Formula & Space group & System & Functional & Volume [A^3/atom] & measured \\
\hline
V3B2 & P4/mbm & - & HISS & 9 & volume = 10.02 Å³/atom (diffraction) \\
WSe$_3$ & Im$\bar{3}$ & - & Hartree-Fock & 25 & - \\
Cs2AgBiCl6 double perovskite & Fm-3m & -1.6% biaxial strain in the (001) plane & mBEEF & 32 & unstrained Cs2AgBiCl6 (Fm-3m): volume = 31.43 Å³/atom (293 K, diffraction) \\
FeSi2 & Fm-3m & -0.5% biaxial strain in the (111) plane & DFT-PBEsol & 13 & unstrained FeSi2 (P4/mmm): volume = 12.47 Å³/atom (diffraction) \\
Li$_2$PtH$_4$ & I4/mmm & - & DFT-HSE06 & 9 & - \\
Ba$_2$GeO$_4$ & I4/mmm & uniaxial strain ε = +2% along [001] & HISS & 15 & - \\
MgCdVO$_4$ & Cm & - & DFT-r2SCAN & 12 & - \\
Li$_2$MgZnH$_6$ & R3 & under 3 GPa pressure & DFT-PBEsol & 8 & - \\
Ba$_4$Pd$_2$CuAuP$_4$ & Imm2 & - & SOGGA & 23 & - \\
Sn$_5$PbSi$_4$Ge$_2$ & P1 & - & MACE-MPA-0 (machine-learned potential) & 28 & - \\
Hf$_3$N$_4$ & Pnma & - & Hartree-Fock+SOC & 13 & Hf3N4 (I-43d): volume = 10.75 Å³/atom (diffraction) \\
Mg$_2$Pd$_2$Al & Immm & uniaxial strain ε = +0.5% along [001] & DFT-HSE06 & 18 & - \\